Calculated properties

When HfZrSe4 [Pc] (+1% biaxial strain in the (010) plane) is calculated with PET-OMat-S (machine-learned potential), the mean atomic volume is 23.7 A^3/atom.

When Ti₄CN₂ [I4/mmm] is calculated with PBE, the calculated VBM–CBM gap is 0.00 eV.

When rock-salt HfC is calculated with PBEsol, the ν_VRH is 0.197, the longitudinal sound velocity v_l (polycrystalline) is 6.298 km s⁻¹, the aggregate shear-wave velocity V_S is 3.868 km s⁻¹ and the Θ_D (elastic) is 552.0 K. When HfC (Fm-3m) is measured, the Poisson's ratio is 0.17 (298 K) and the Debye temperature is 552 K (NaCl type, from elastic constants).

When In₃GaN₂As₂ [P4̄m2] (ε_biax = -1% in the (100) plane) is calculated with PBEsol, the mean atomic volume is 19.7 A^3/atom.

We ran PBE on BiTaSe₄ [Cm] and found that its formation energy per atom is -0.43 eV/atom.

We ran r²SCAN on Pb2BiAsO6 [P4/mmm] and found that its average DOS within approximately ±0.2 eV of the Fermi level is 0.151 states/eV per atom.

We ran r²SCAN on Cs3NbO8 [I-42m] (on the lattice of Rb3NbO8) and found that its lowest optical-branch frequency at the BZ center (negative for an imaginary mode) is 57.78 cm⁻¹, its orientationally averaged electronic relative permittivity ε_r,∞ is 3.084, its n_∞ (orientational average) is 1.756 and its optical anisotropy Δn (n_e − n_o) is 0.013.

When W₂Mo₂SeTe₇ [Pm] is calculated with rev-vdW-DF2, the average DOS within approximately ±0.4 eV of the Fermi level is 0.323 states/eV per atom.

We ran PBE on SiGe7 [P-43m] and found that its formation energy per atom is 0.01 eV/atom.

We ran PET-OMat-S (machine-learned potential) on Sn4GeSi3 [Pmm2] (+2.4% biaxial strain in the (010) plane, other dimensions held) and found that its E(ε) − E(0) is 11.46 meV atom⁻¹ and its mean in-plane stress (negative in compression) is 2.586 GPa.

We ran PET-OMAD-S (machine-learned potential) on anatase-type ZrO₂ and found that its lowest optical-branch frequency at the BZ center (negative for an imaginary mode) is 119.8 cm⁻¹.

We ran PBE on a free-standing 2D crystal of CrBi₂S₂Te₂ and found that its lattice parameter a is 4.125 Å, its average nearest-neighbour interatomic distance is 2.804 Å, its thickness t measured between outermost atomic centres is 10.15 Å, its minimum first-shell coordination distance d_min of Bi is 2.739 Å and its distance from Bi to its farthest first-shell neighbor is 3.075 Å.

When Mo4SSe7 [Pm] (-2.4% uniaxial strain along [100]) is calculated with rev-vdW-DF2, the mean atomic volume is 20.5 A^3/atom.

We ran LDA on α-CsCl [Pm-3m] and found that its calculated VBM–CBM gap is 4.99 eV. As measured, CsCl (Pm-3m) has a band gap of 8.3 eV.

When Cu3Au-type Pt₃Cd is calculated with PET-OMAD-S (machine-learned potential), the mean atomic volume is 15.7 A^3/atom.

When hexagonal MgB₂ is calculated with MS2, the mean atomic volume is 9.5 A^3/atom. Experiment gives it a volume of 9.68 Å³/atom (diffraction).

When HfZrSnO₆ [P3m1] (under an applied pressure of 15 GPa) is calculated with PBE, the relative change in volume ΔV/V_0 is -5.810 %.

We ran SevenNet-0 (machine-learned potential) on Sr₂ZrRuO₆ [P4/mmm] and found that its K_0 is 150 GPa.

We ran PBE+D3(BJ) on Al₃B₃N₄Sb₂ [Amm2] and found that its ρ is 3.546 g cm⁻³, its average nearest-neighbour interatomic distance is 1.705 Å, its lattice parameter a is 6.442 Å, its b is 2.759 Å, its unit cell dimension c is 21.76 Å and its mean first-shell distance at the Sb site is 2.298 Å.

We ran PBEsol on InGaAlN₃ [Imm2] and found that its K_0 is 172 GPa.

When ZrSiC₂ [R3m] (uniaxially strained by +2.25% along [0001], zero transverse strain) is calculated with r²SCAN, the lowest optical-branch frequency at the BZ center (negative for an imaginary mode) is 145.1 cm⁻¹, the orientationally averaged electronic relative permittivity ε_r,∞ is 12.57 and the n_∞ (orientational average) is 3.546.

We ran PBE on TaAl [P4/mmm] (remark: without LO-TO splitting) and found that its top zone-centre optical mode is 295 cm⁻¹.

When MgZnSiO₄ [Imma] is calculated with SevenNet-0 (machine-learned potential), the K_0 is 180 GPa.

When ordered HgS₀.₅Te₀.₅ [P3m1] (ε_biax = -2% in the (0001) plane) is calculated with PBEsol, the E(ε) − E(0) is 6.139 meV atom⁻¹ and the mean in-plane stress (negative in compression) is -1.556 GPa.